At the PBEsol level, a (110) slab of AgBiSF₂ (space group Cmcm) (11.0 Å thick film) shows a conduction band minimum below the vacuum level of 3.44 eV.
At the LDA level, a neutral Mo interstitial in WMo3S6Te2 (space group P-6m2) (36-atom cell) shows a theoretical energy gap between occupied and unoccupied states of 0.000 eV.
At the r²SCAN level, substitutional vanadium on the Ta site in HfZrTa₂Ge₂ (space group I4mm) (substitution level 1/10) shows a near-Fermi-level density of states (DOS, window half-width ≈ 0.4 eV) of 0.449 states/eV per atom.
At the HSE03 level, a (0001) slab of CaMg₃Cu₃ (space group P6₃/m) (6.3 Å thick film) shows a work function of 3.60 eV.
According to r²SCAN, an In_Cd center (site 2 of 2) in MgCd₂Hg₄Te₇ (space group P1) (substitution level 1/4) (remark: doubtful) has a substitution energy E_sub of 0.70 eV.
At the PBEsol+DMFT level, Ca3Mn6S2I16 (space group P1) (far pair) shows a largest lasting magnetic moment of any d shell in the paramagnetic regime of 4.860 μ_B and a highest instantaneous on-site magnetic moment of the d electrons of 4.874 μ_B.
According to BEEF-vdW, the (100) surface of Cd2Hg2ZnTe5 (space group I-4m2) (9.1 Å film) (remark: doubtful: it includes the strain energy of another functional's geometry) has a surface energy of 0.20 J/m².
At the rev-vdW-DF2 level, a Pt_Pd center in Pd₃Te₈ (space group R3̄) (substitution level 1/9) (remark: doubtful: it includes the strain energy of another functional's geometry) shows a substitution energy E_sub of -0.02 eV.
According to PBEsol, a (112̄0) slab of SrAgBi (space group R3̄m) (10.0 Å thick film) has a work function of 3.62 eV.
At the PBEsol level, a (100) slab of CaZnPtGe₂ (space group I4̄m2) (4.2 Å thick film) shows a work function of 3.72 eV.
According to HSE06, a V_Se⁰ center (site 2 of 2) in CsAg₃Se₂ (space group C2/m) (36-atom simulation cell) has a theoretical maximum gap around the Fermi energy of 1.528 eV and a theoretical energy gap between occupied and unoccupied states of 1.528 eV.
At the PBEsol level, a V_Ca⁰ center in CaIr₂Ge₂ (space group I4/mmm) (25-atom supercell, referenced to the pure elements) shows a formation energy of 3.38 eV.
At the HSE06 level, a Ptᵢ⁰ center in Pt₂AgTe₃ (space group P3̄m1) (36-atom simulation cell) (remark: doubtful: the average over energy may be far from the value at the Fermi level itself, and can even change the other way) shows a near-Fermi-level density of states (DOS, window half-width ≈ 0.4 eV) of 0.213 states/eV per atom.
At the HSE06 level, a (100) slab of Hf₂TiN₃ (space group P2₁/m) (5.4 Å thick film) shows a theoretical bandgap of 0.00 eV.
At the PBEsol+SOC level, B1 NpSb shows a near-Fermi-level density of states (DOS, window half-width ≈ 0.4 eV) of 2.849 states/eV per atom, a largest atomic spin magnetic moment of 3.335 μ_B and a maximum absolute m_orb over all atomic sites of 4.075 μ_B. As measured, it has an ordered moment of 2.5 μB (polycrystal, for Np).
According to PET-OMat-S (machine-learned potential), a Ru_Co center in TaMnCoGa (space group F4̄3m) (substitution level 1/8) has a substitution energy E_sub of -0.19 eV.